Computed values

With r²SCAN, we obtain for double perovskite Ca₂LaO₆Ru an elastic constant C11 of 208 GPa, an elastic constant C12 of 117 GPa, an elastic constant C13 of 86.3 GPa, an elastic constant C22 of 235 GPa, an elastic constant C23 of 73.0 GPa and an elastic constant C33 of 207 GPa.

With r²SCAN, we obtain for alpha-quartz O₂Si a modulus of rigidity of 44.2 GPa, a Young's modulus E of 95.6 GPa, a Poisson's ratio of 0.08, a density ρ of 2.63 g/cm^3, a bulk modulus of 37.8 GPa and a universal anisotropy of 0.90. Measurements on O2Si (P3221) find a shear modulus of 44.3 GPa (295 K, Voigt-Reuss-Hill average of measured elastic constants), a Young's modulus of 76 GPa (quartz, single crystal, whisker, tensile along whisker axis), a Poisson's ratio of 0.077 (quartz, single crystal, isotropic average), a density of 2.65 g/cm³ (β-quartz (low-temperature form, trigonal), 293 K) and a bulk modulus of 36.5 GPa (quartz).

With r2SCAN+rVV10, we obtain for MnP2S8 (space group P-1) an E_f of -0.3 eV per atom.

Calculations on LiCr5Se8 (space group Cm) with r2SCAN+SOC yield a magnetocrystalline anisotropy constant of 0.038 MJ/m³, an E_MCA of 0.015 meV per magnetic atom and a spin magnetisation of 0.56 T.